ZnGaAsTe in R3m
functional: r2SCAN+rVV10
cell volume per atom: 25.2 Å³ per atom

Ba2RhIrN2 in I4/mmm
functional: r2SCAN+rVV10
cell volume per atom: 21.1 Å³ per atom

CaLa2TiO6 in P21/c
functional: r2SCAN
cell volume per atom: 13.6 Å³ per atom

LiMnSe2 in P-6m2
functional: PBE
cell volume per atom: 21.7 Å³ per atom

Pb2MgF6 in C2/c
functional: HSE06
cell volume per atom: 14.3 Å³ per atom

CoPtO2 in R-3m
functional: r2SCAN
cell volume per atom: 10.2 Å³ per atom

CaCuF4 in I4/mcm
functional: r2SCAN
cell volume per atom: 12.4 Å³ per atom
measured: volume = 12.43 Å³/atom (diffraction)

AgAl3Te5 in Cc, nonmagnetic calculation
functional: r2SCAN
cell volume per atom: 31.6 Å³ per atom